evGW@r2SCAN gives orthorhombic perovskite ZnGeO3 a theoretical band gap of 4.89 eV.
HSE03+SOC gives the (10-10) facet of AlAg2Ba [P63/mmc, No. 194] (film thickness 7.9 Å) a theoretical band gap of 0.00 eV.
HSE06 hybrid DFT predicts that NbKO3 [Pm-3m, No. 221] has a theoretical band gap of 2.85 eV.
r2SCAN meta-GGA predicts that In4Sc4Te3Se5 [Cm, No. 8] has a theoretical band gap of 0.72 eV.
HSE06 hybrid DFT gives a (110) film of TiRh8 (about 11 Å thick ({100} on the underlying cubic axes), with Ru for the outermost Rh) a theoretical band gap of 0.00 eV.
GGA-PBEsol predicts that the (11-20) facet of CrMgRbF6 [P312, No. 149] (film thickness 10.5 Å) has a theoretical band gap of 1.13 eV.
HSE06 hybrid DFT gives In3Ir [Cmcm, No. 63] a theoretical band gap of 0.00 eV. Experimentally, In3Ir (P42/mnm) has a band gap of 0 eV (metallic, no gap).
GGA-PBEsol gives the (110) facet of Cd2Sr [Imma, No. 74] (film thickness 6.4 Å) a theoretical band gap of 0.00 eV.
GGA-PBEsol gives Au5Pd4 [I4/mmm, No. 139] a theoretical band gap of 0.00 eV.
r2SCAN+SOC predicts that the (001) facet of Au4Ca3Ge2 [C2/m, No. 12] (film thickness 15.9 Å) has a theoretical band gap of 0.00 eV.
rVV10 predicts that a two-dimensional crystal of SbBO3 [P-1, No. 2] (1-layer slab) has a theoretical band gap of 3.33 eV.
r2SCAN meta-GGA predicts that the (100) facet of HgCd2Te3 [Pmn21, No. 31] (film thickness 4.6 Å) has a theoretical band gap of 2.05 eV.
SCAN predicts that Ni2TiHf3Si4 [Amm2, No. 38] has a theoretical band gap of 0.00 eV.
HSE06 hybrid DFT predicts that Cd2ZnSeTe2 [I-4m2] has a theoretical band gap of 1.47 eV.
HSE06 hybrid DFT gives the (001) facet of ZrCdF6 [Fm-3m, No. 225] (film thickness 12.7 Å) a theoretical band gap of 7.53 eV.
MGGAC gives a slab cut parallel to the (110) plane of GaInYLa (roughly 8 Å in thickness, outermost In sites occupied by Pb) a theoretical band gap of 0.00 eV.